Calculated properties

With r²SCAN, we obtain for InS [Pnnm] (+0.5% biaxial strain in the (100) plane) (remark: without LO-TO splitting) a highest phonon wavenumber at q = 0 (without LO–TO splitting) of 336 1/cm. Experimentally, unstrained InS (Pnnm) has a highest zone-centre phonon of 317.6 cm⁻¹ (single crystal, 300 K, Raman scattering).
Calculations on ordered In₀.₄Ga₀.₆As₀.₈Sb₀.₂ [I4̄m2, No. 119] with PET-MAD-S 1.6 (machine-learned potential) (remark: without LO-TO splitting) yield a highest phonon wavenumber at q = 0 (without LO–TO splitting) of 258 1/cm.
Calculations on SrV₂O₆ [C2/m, No. 12] with GGA-PBEsol (remark: without LO-TO splitting) yield a highest phonon wavenumber at q = 0 (without LO–TO splitting) of 1003 1/cm.
With LDA, we obtain for ZrAgAl₂ [P4/mmm, No. 123] (remark: without LO-TO splitting) a highest phonon wavenumber at q = 0 (without LO–TO splitting) of 320 1/cm.
Calculations on ZnBiI [Cmcm] with PET-OMat-S+D3(BJ) (machine-learned potential) (remark: without LO-TO splitting) yield a highest phonon wavenumber at q = 0 (without LO–TO splitting) of 191 1/cm.
Calculations on Cu3Au-type TiPt₃ with GGA-PBEsol (remark: without LO-TO splitting) yield a highest phonon wavenumber at q = 0 (without LO–TO splitting) of 177 1/cm.
With HSE, we obtain for KLi₂SbS₄ [I4̄2m, No. 121] (remark: without LO-TO splitting) a highest phonon wavenumber at q = 0 (without LO–TO splitting) of 391 1/cm.
Calculations on AuAg₃ [I4/mmm, No. 139] (-3% isotropic strain within the (001) plane) with vdW-DF3-opt2 (remark: without LO-TO splitting) yield a highest phonon wavenumber at q = 0 (without LO–TO splitting) of 165 1/cm.